{"compound": "smithsonite (zinc carbonate)", "method": "r2SCAN+D3", "mean atomic volume [Å^3/atom]": 9, "expt.": "volume 9.39 Å³/atom (diffraction)"}